formula & space group & case & lab value & method & remark & result \\
\hline
IrAg2In3 & No. 10 & - & - & hybrid DFT (HSE06) & - & formation energy per atom 0.03 eV/atom \\
MgTe & P42/mnm & - & MgTe (F-43m): band gap 3.5 eV (quoted in the Experimental column of Table 1) & DFT (r2SCAN) & - & calculated minimum vertical band gap 3.087 eV \\
WRu2Si & No. 123 & - & - & DFT (PBEsol) & - & cell volume per atom 13.3 Å^3/atom \\
NaMgLa2 & No. 25 & - & - & r2SCAN+SOC & - & near-Fermi-level density of states (DOS, window half-width ≈ 0.2 eV) 0.911 states/eV per atom; Fermi velocity averaged over the Fermi surface 3.674 10⁵ m/s \\
WMo3S8 & No. 187 & - & - & rVV10 & - & formation energy per atom -0.95 eV/atom \\
Ti2V & No. 164 & - & - & SCAN & doubtful: it includes the strain energy of another functional's geometry & formation energy per atom 0.12 eV/atom \\
Al4AsP3 & No. 156 & - & - & DFT (PBEsol) & without LO-TO splitting & ω_max(Γ) 451 cm^-1 \\
CsNa2Au3Br6 & No. 12 & - & - & MS-B86bl & doubtful & orientationally averaged effective hole mass (harmonic average) 2.530 m0 \\
Ta4Te5Se3 & No. 8 & - & - & rVV10 & doubtful: the cell and its end members may not have kept one structure & TaSe2–TaTe2 mixing energy (P-3m1 endmembers as reference) 7.647 meV/atom \\
FrRb2TaO4 & No. 121 & +2% (001) biaxial strain, out-of-plane dimension fixed & - & HSE06+BSE & - & lowest direct exciton binding energy 0.771 eV; refractive index n at 589 nm with electron-hole interaction 1.770 \\
CuAlSnSe4 & I-4 & +1% biaxial strain in the (001) plane & - & PET-OMAD-S (machine-learned potential) & - & energy difference ΔE with respect to the unstrained lattice 0.704 meV/atom; avg. in-plane stress (+ = tension) 0.451 GPa \\
Ca2SeH2 & No. 164 & - & - & optB88-vdW & - & cell volume per atom 18.6 Å^3/atom \\